Simulation summary

Formula & Space group & System & Method & Remark & Result & observed \\
\hline
Au2Cu2TiS4 & I-42m & - & PET-MAD-S 1.6 (machine-learned potential) & - & lowest optical-branch frequency at the BZ center (negative for an imaginary mode) -64.55 1/cm & - \\
Ba2PbF6 & Immm & +1.6% biaxial strain in the (010) plane, other dimensions held & HSE & - & average nearest-neighbor distance 2.639 Å; shortest Pb–neighbor distance in the first coordination shell 2.614 Å; distance from lead to the furthest atom in its first coordination sphere 2.649 Å & - \\
Cu6In2N & Fm-3m & - & SOGGA & - & volume per atom 13 Å^3/atom & - \\
ScZrCoZn & P4mm & +4.5% shear strain between [001] and [100] & HSE & - & computed band gap 0.0 eV & - \\
Ca2CuPt3 & R-3m & - & GGA-PBEsol & - & average DOS within approximately ±0.4 eV of the Fermi level 0.503 states/eV per atom; G_Hill 58.15 GPa; Young's modulus E in the Hill approximation 152.2 GPa; maximum zone-centre vibrational frequency of the computational cell 248.3 1/cm; isotropic Poisson ratio (VRH) 0.308; speed of sound (longitudinal, polycrystalline) 4.290 km/s & - \\
MnFeAl2 & P4/mmm & - & r²SCAN & - & net magnetic moment μ 0.7 μB/atom & MnFeAl2 (alloy, Pm-3m): saturation moment per atom = 0.44 μB (2 K, SQUID) \\
hcp Ag & P63/mmc & -2% biaxial strain in the (11-20) plane & r²SCAN & - & density 10.49 g/cc; average nearest-neighbor distance 2.863 Å; shortest Ag–neighbor distance in the first coordination shell 2.863 Å; distance from silver to the furthest atom in its first coordination sphere 2.967 Å; relative change in the (11-20) interplanar spacing 2.812 % & unstrained Ag (Fm-3m): density = 10.5 g/cm³ (pure) \\
Ta8Al & I4/mmm & (001) in-plane biaxial strain of -1% & EAM (force field) & - & lowest optical-branch frequency at the BZ center (negative for an imaginary mode) 61.11 1/cm & - \\
Pd4CuAl3 & P4/mmm & - & GGA-PBEsol & - & volume per atom 14 Å^3/atom & - \\
Sr2Ca2Mg2AsP3 & Cm & +2.25% shear, axes [001] and [010] & MACE-MPA-0 (machine-learned potential) & without LO-TO splitting & highest-frequency Γ mode without LO–TO splitting 311 1/cm & - \\
Mg2PI & R3m & - & GGA-PBEsol & without LO-TO splitting & highest-frequency Γ mode without LO–TO splitting 304 1/cm & - \\
InGaO3 & R3c & - & GGA-PBEsol & - & lowest optical-branch frequency at the BZ center (negative for an imaginary mode) 133.2 1/cm; average κL at 300 K 10.31 W/(m K); lattice thermal conductivity κ⊥ (normal to c) at 300 K 10.18 W/(m K); lattice contribution to the c-axis thermal conductivity at 300 K 10.56 W/(m K); lattice thermal conductivity (κxx + κyy + κzz)/3 at 300 K with one isotope per element 10.33 W/(m K) & - \\
Sr2Au3Si & R-3m & - & GGA-PBEsol & - & average DOS within approximately ±0.2 eV of the Fermi level 0.371 states/eV per atom; G_Hill 31.49 GPa; Young's modulus E in the Hill approximation 83.47 GPa; elastic stiffness constant C11 125.4 GPa; elastic stiffness constant C12 57.58 GPa; elastic stiffness constant C13 57.44 GPa & - \\
Ba2SrV2O8 & R-3m & - & DD-r2SCANH & - & computed lowest direct bandgap 7.001 eV & - \\
CdSiN2 & R-3m & - & AM05 & - & formation energy from the elements 0.3 eV/atom & - \\
L12 TaRh3 & - & -1.2% [110] uniaxial strain & mTASK & - & average DOS within approximately ±0.2 eV of the Fermi level 0.444 states/eV per atom; average vF 6.086 10⁵ m/s & - \\